* Ti$_{7}$CoN$_{8}$ (space group Fm-3m): r2SCAN meta-GGA energy of formation -1.7 eV per atom
* Zr$_{2}$YLiN$_{4}$ (space group R-3m): r²SCAN+rVV10 bulk modulus 147 GPa
* V$_{2}$CaO$_{6}$ (space group Cmce): r²SCAN+rVV10 bulk modulus 35 GPa [expt.: V2CaO6 (C2/m): bulk modulus = 49.1 GPa (powder, high-pressure synchrotron X-ray diffraction)]
* AlMn$_{2}$Ge(1 0 0) slab (space group I4/mmm): r2SCAN meta-GGA surface energy 1.2 J/m²
* Ir$_{2}$CaO$_{5}$ (space group P4$_{2}$/mnm): r2SCAN meta-GGA energy of formation -1.5 eV per atom
* Ti$_{4}$Te$_{5}$ (space group P-1), non-spin-polarized: r²SCAN+rVV10 energy of formation -0.8 eV per atom
* C5A3 (Al$_{6}$Ca$_{5}$O$_{14}$): diffusion Monte Carlo on cohesion (with LDA's fixed nodes, against r²SCAN) correction by diffusion Monte Carlo to the cohesive energy -0.04 eV per atom
* Ba$_{2}$O$_{3}$ (space group P4/nmm): r2SCAN meta-GGA volume 19 Å³ per atom
* FeSi-type CoGe: r2SCAN meta-GGA (remark: the magnetic order is undecided) net moment 0.0 μB per atom
* Ge$_{2}$Bi$_{5}$ (space group P-3m1): r²SCAN+rVV10 density 8.40 g/cm³, energy above competing phases 105 meV/atom, cohesive energy 2.87 eV/atom, states at Fermi level 0.11 per eV per atom
* Al2VO4 (space group P4122): HSE06 hybrid DFT computed least direct gap 3.17 eV, density 4.22 g/cm³, energy above competing phases 3 meV/atom
* CoMgC (space group P4/nmm): r2SCAN meta-GGA density 4.31 g/cm³, energy above competing phases 282 meV/atom, cohesive energy 4.40 eV/atom, states at Fermi level 0.28 per eV per atom